InGaAl3N5 [R3m], under biaxial strain of +3% in the (0001) plane / DFT (r2SCAN) / lattice constant a 3.285 Å / lattice constant c 39.00 Å / density 4.586 g/cm³ / mean distance to the nearest neighbour 1.925 Å / shortest distance from Ga to its first shell of neighbours 1.960 Å / longest distance from Ga to its first shell of neighbours 2.002 Å
Zr2CoNi [P21/m], under biaxial strain of +1% in the (001) plane, other dimensions fixed / hybrid DFT (HSE06) / calculated band gap 0.0 eV
quaternary Heusler CrFeCoGa / DFT-PBEsol (remark: doubtful; without LO-TO splitting) / top optical phonon 295 cm⁻¹
Zn2SnSiSbAs3 [P1] / SevenNet-l3i5 (machine-learned potential) (remark: without LO-TO splitting) / top optical phonon 319 cm⁻¹
Al2GaP3 [R3] / DFT-PBEsol / volume 20 Å³ per atom
MgAg5 [F-43m] / MACE-MPA-0 (machine-learned potential) / volume 20 Å³ per atom
Al6Si5 [R-3c] / PET-MAD-S 1.6 (machine-learned potential) / lowest optical phonon at the zone centre (negative if imaginary) 76.82 cm⁻¹
K2GaH5 [P4/mmm] / hybrid DFT (HSE06) / lowest optical phonon at the zone centre (negative if imaginary) -51.84 cm⁻¹
GeSi3 [C2/m] / DFT (LDA) / energy of formation 0.0 eV per atom
Co2ZrGe2 [I4/mmm], under biaxial strain of +0.8% in the (110) plane / DFT (r2SCAN) / density of states within about 0.2 eV of the Fermi level 0.529 states/eV per atom / energy relative to the unstrained cell 2.041 meV/atom / mean in-plane stress, positive in tension 2.744 GPa
AlNbO4 [P21212] / PET-OMAD-S (machine-learned potential) / lowest optical phonon at the zone centre (negative if imaginary) 129.8 cm⁻¹ / mean lattice thermal conductivity at 300 K 5.060 W/(m K) / mean lattice thermal conductivity at 300 K with a single isotope of each element 5.061 W/(m K) [measured: AlNbO4 (C2/m): thermal conductivity = 2 W/(m K) (polycrystal, 90.6% dense, 298 K, laser flash with DSC heat capacity)]
MgY3N [Pm-3m] / DFT-PBEsol / bulk modulus 77 GPa
NbPd2Al [P4/mmm], at 8 GPa / hybrid DFT (HSE06) (remark: without LO-TO splitting) / top optical phonon 333 cm⁻¹
NbRuSi [I4mm] / optB88-vdW / energy of formation -0.4 eV per atom
Hf4PtAg [P4/mmm] / DFT-PBEsol / density of states within about 0.2 eV of the Fermi level 0.519 states/eV per atom / shear modulus (Hill average) 59.90 GPa / Young's modulus (Hill average) 157.6 GPa / elastic constant C11 223.1 GPa / elastic constant C12 95.75 GPa / elastic constant C13 120.6 GPa
Ti4TaV3Mn2 [Amm2] / hybrid DFT (HSE06) (remark: doubtful: the cell and its end members may not have kept one structure) / energy of mixing from Ti2V2Mn and Ti2Ta2Mn in the I4/mmm structure 56.36 meV/atom
CaFeOS [P21], under biaxial strain of -2.4% in the (100) plane / hybrid DFT (HSE06) / volume 17 Å³ per atom [measured: unstrained CaFeOS (P63mc): volume = 17.29 Å³/atom (293 K, diffraction)]
Hf2GaC [R-3m] / SCAN+rVV10 / density of states within about 0.2 eV of the Fermi level 0.258 states/eV per atom / mean Fermi velocity 6.922 10⁵ m/s
V7Ru [Im-3m] / DFT (r2SCAN) / volume 13 Å³ per atom
Cs2Ag2ZrS4 [C222] / DFT (r2SCAN) / hole mass (harmonic mean over directions) 0.922 m_e / highest zone-centre vibration of the computed cell 367.1 cm⁻¹
In4NAs3 [Amm2] / hybrid DFT (HSE06) / volume 25 Å³ per atom
Co5Pt [Cmmm] / EAM (force field) / bulk modulus 182 GPa
Cd3HgS3Se [Pm] / HSE12s / calculated band gap 1.4 eV
PdInSn [F-43m] / DFT (r2SCAN) (remark: without LO-TO splitting) / top optical phonon 146 cm⁻¹
Nb2WZn [P4/mmm] / PET-OMat-S (machine-learned potential) / elastic constant C44 66.93 GPa / Poisson's ratio (Hill average) 0.323 / longitudinal speed of sound in a polycrystal 4.955 km/s / transverse speed of sound in a polycrystal 2.531 km/s / elastic Debye temperature 329.4 K
TiCuPtAl [F-43m] / r2SCAN-L / density of states within about 0.2 eV of the Fermi level 0.417 states/eV per atom / mean Fermi velocity 2.659 10⁵ m/s
Mo6PtIr [Pm-3] / BEEF-vdW / volume 16 Å³ per atom
BaSrZnP2 [Cmc21] / PBE0 / elastic Debye temperature 279.9 K
CsRbV2N4 [F-43m], uniaxial strain ∥ [110]: -1% / DFT (r2SCAN) (remark: without LO-TO splitting) / top optical phonon 1067 cm⁻¹
Sr2TaNbF14 [Pm] / hybrid DFT (HSE06) / calculated smallest direct gap 6.993 eV
ScC2 [P6/mmm], lattice fixed to that of ScB2 / PET-OMAD-S (machine-learned potential) / lowest optical phonon at the zone centre (negative if imaginary) -246.4 cm⁻¹
EuMg2Au [Cmcm] / DFT-PBEsol / transverse speed of sound in a polycrystal 1.870 km/s / elastic Debye temperature 215.7 K